DFT results

CaZnP (space group C2/m), (100) surface, 9.6 Å film by HSEsol → calculated energy gap 0.00 eV
orthorhombic Sr2MoO4 (space group Fmmm) by PBEsol → calculated energy gap 0.00 eV [experiment: Sr2MoO4 (I4/mmm): band gap = 0 eV (a metal, no gap)]
CsCl-type uranium monoantimonide by r2SCAN → calculated energy gap 0.00 eV [experiment: USb (NaCl type, Fm-3m): band gap = 0 eV (metallic, no gap)]
AuAl (space group P4/nmm), (001) surface, 10.5 Å film by WC → calculated energy gap 0.00 eV [experiment: bulk AuAl (monoclinic B31, P21/m): band gap = 0 eV (metallic, no gap)]
orthorhombic Sr3Cu2Ge3 (space group Cmcm), (110)-oriented surface, 7.9 Å film by HSE06 → calculated energy gap 0.00 eV
cubic RuRhAl2 (space group Fm-3m), (110)-oriented surface, 4.2 Å film by HSEsol → calculated energy gap 0.00 eV
TbNi2P2 (space group I4/mmm), (100) surface, 7.7 Å film by HSE06 → calculated energy gap 0.00 eV
tetragonal Sc2TiAs3 (space group I4/mmm) by MVS → calculated energy gap 0.00 eV
BaSrBiF2 (space group I4mm), (100) surface, 8.2 Å film by HSE12s → calculated energy gap 0.00 eV
tetragonal Ba4InO (space group I41/a), (001)-oriented surface, 4.5 Å film by PBEsol → calculated energy gap 0.00 eV
Na3GaH6 (space group Fm-3m) by evGW0@PBEsol → calculated energy gap 2.90 eV
tetragonal YbPb (space group P4/mmm), (110)-oriented surface, 10.0 Å film by HISS → calculated energy gap 0.00 eV
Hf3Co2NiSi3 (space group P3m1), (11-20) surface, 3.9 Å film by HSE06 → calculated energy gap 0.00 eV
LiNbSe3 (space group R-3) by HSE06 → calculated energy gap 1.25 eV
orthorhombic Rb2PdCl3I (space group Amm2), (110)-oriented surface, 6.2 Å film by HSE06 → calculated energy gap 2.81 eV
monoclinic ordered HfSe1.75S0.25 (space group Pm) by HSE06+D3(BJ) → calculated energy gap 0.83 eV
hexagonal NbCrP (space group P-62m), (10-10)-oriented surface, 5.5 Å film by PBEsol → calculated energy gap 0.00 eV
monoclinic ordered HfTaSeTe2.5S0.5 (space group Cm) by r2SCAN → calculated energy gap 0.00 eV
CaPtNiGe2 (space group F222) by HSE12 → calculated energy gap 0.00 eV
monoclinic ordered HfSe1.25Te0.75 (space group Pm), two-dimensional structure, 2 layers by N12-SX → calculated energy gap 0.44 eV
monoclinic NbWMoSe6 (space group Cm) by HSE06+D3(BJ) → calculated energy gap 0.00 eV
calcium subnitride, (11-20) surface slab, about 7 Å thick, with Ba for the outermost Ca by rev-vdW-DF2 → calculated energy gap 0.00 eV
delafossite LaCuO2 by evGW0@PBEsol → calculated energy gap 3.77 eV
rhombohedral B4PAsBi2 (space group R3m) by M08-HX (remark: doubtful) → calculated energy gap 2.54 eV